Au3InSc4 (R-3m) (under an applied pressure of 1.5 GPa) was studied in PBEsol, where its density of electronic states g(E) within roughly 0.2 eV on either side of the Fermi level equals 0.807 states/eV per atom.
BaMgN2Rh2 (P4/mmm) was studied in r2SCAN, where its compression modulus equals 98 GPa.
In the lab, unstrained SrRuO3 (Pnma) shows a volume of 12.08 Å³/atom (diffraction). SRO (I4/mcm) (+1% (110) biaxial strain) was studied in r2SCAN, where its average volume per atom equals 12.3 A^3/atom.
Within vdW-DF2, chalcopyrite magnesium silicon nitride is found to have an average volume per atom of 11.0 A^3/atom.
Within SOGGA, YNbO4 (I41/amd) is found to have an electron effective mass m* of 0.99 m_0.
Within r2SCAN, K4H3F (I4/mmm) (at 1.5 GPa) is found to have a static relative permittivity of 6.0.
Within r2SCAN, AgH6IrK2 (P-3m1) is found to have an electron effective mass m* of 0.66 m_0.
beta-selenium dioxide (-1.6% (001) biaxial strain) was studied in r2SCAN+D3(BJ), where its longest O bond length in the first coordination shell equals 1.800 Å.
AlZrZn2 (P4/mmm) was studied in PET-MAD-S 1.6 (machine-learned potential) (remark: doubtful: it relaxed to a cell whose proportions differ from the given one's by over 8%), where its C44 equals 89.38 GPa, its polycrystalline Poisson's ratio ν (Hill average) equals 0.343, its aggregate compressional wave velocity VP equals 4.848 km/s, its S-wave velocity of the polycrystalline material equals 2.371 km/s and its elastic-constant Debye temperature TD equals 311.0 K.
In experiments on Si0.5Ge0.5 (diamond-type random alloy, Fd-3m), the highest zone-centre phonon is 490 cm⁻¹ (film, 300 K, Raman scattering). Within PBEsol, GeSi (R-3m) (+1% (11-20) biaxial strain) (remark: without LO-TO splitting) is found to have a maximum zone-center phonon frequency (no LO-TO splitting) of 476 1/cm.
Mo2P4TaW (Fmm2) was studied in PBEsol, where its calculated band gap Eg equals 0.00 eV.
germanium diselenide (I4/mcm) (constrained to the PbSe2 lattice) was studied in HSE06, where its density of electronic states g(E) within roughly 0.2 eV on either side of the Fermi level equals 0.041 states/eV per atom.